First-principles data

Calculations on FePd3Ni3Al in P-4m2 with SCAN yield a density of states within about 0.2 eV of the Fermi level of 0.520 states/eV per atom, a spin polarisation near the Fermi level of -53.64 % and a largest spin moment on one atom of 3.406 μB.
Experimentally, unstrained CrB2 (P6/mmm) has a band gap of 0 eV (a metal, no gap). Calculations on CrB₂ in #191 (in the unit cell of MoB₂) with PBE yield a calculated band gap of 0.00 eV.
With MACE-MPA-0+D3(BJ) (machine-learned potential), we obtain for ordered Mg₀.₂₅Cd₀.₂₅Zn₀.₅O in #38 (-1.2% (001) biaxial strain) an energy relative to the unstrained cell of 1.940 meV/atom and a mean in-plane stress, positive in tension of -1.914 GPa.
With r2SCAN, we obtain for MnFe₂Pt in #25 (biaxially strained by +3% in the (100) plane, cell otherwise fixed) a magnetic moment of 2.55 μB/atom.
With LAK, we obtain for Ta₂TiC₃ in #71 a density of states within about 0.2 eV of the Fermi level of 0.284 states/eV per atom.
With PBE+D3(BJ), we obtain for TiSiS₄ in #115 (remark: doubtful) an electron effective mass of 2.04 m_e.
With PW91, we obtain for ZrTi2MoN4 in R3m a density of states within about 0.2 eV of the Fermi level of 0.465 states/eV per atom.
Calculations on a two-dimensional structure of ordered InSe₀.₅S₀.₅ with PBE (remark: doubtful) yield an ionization potential of 6.23 eV.